Simulation summary

Calculations on GeCrF6 in R-3 with hybrid DFT (HSE06) yield a total magnetic moment per atom of 0.50 μB per atom. Calculations on CrCu2ZnN in P4/mmm (ε_biax = -1.5% in the (001) plane) with DFT (PBEsol) yield a total magnetic moment per atom of 0.24 μB per atom. With r2SCAN+rVV10, we obtain for MnS6F2 in C2/m (-3.6% (010) biaxial strain, out-of-plane dimension fixed) a total magnetic moment per atom of 0.56 μB per atom. With DFT (r2SCAN), we obtain for GdLa2O4Cl in P4/mmm a total magnetic moment per atom of 0.88 μB per atom. With BEEF-vdW, we obtain for IrIn2BiO8 in Cmmm (ε_biax = +0.8% in the (001) plane) a total magnetic moment per atom of 0.15 μB per atom. Calculations on cubic Laves phase ErAl2 (ε_biax = +1.6% in the (001) plane) with DFT (PBEsol) yield a total magnetic moment per atom of 0.83 μB per atom. When unstrained ErAl2 (Fd-3m) is measured, the saturation moment per atom is 2.567 μB (single crystal, 2 K, SQUID magnetometry at 7 T along the easy axis [111]). With DFT (r2SCAN), we obtain for CoAl2SO8 in Cmmm (+1.6% biaxial strain in the (001) plane) a total magnetic moment per atom of 0.08 μB per atom. Calculations on β-Fe2PO5 in I41/amd with rSCAN (remark: not the ground state) yield a total magnetic moment per atom of 1.12 μB per atom. Calculations on Pd9Ni2Au in P4/mmm (at 3 GPa) with DFT (r2SCAN) yield a total magnetic moment per atom of 0.39 μB per atom. With WC, we obtain for RuIr2Ge in Fm-3m a total magnetic moment per atom of 0.38 μB per atom. Calculations on PbMn2F6 in P-31m (ferromagnetic (11-20) planes stacked antiferromagnetically) with DFT (PBEsol) yield a total magnetic moment per atom of 0.00 μB per atom. Calculations on corundum-type V2O3 (ε_biax = +1% in the (11-20) plane) with DFT-LDA yield a total magnetic moment per atom of 0.37 μB per atom.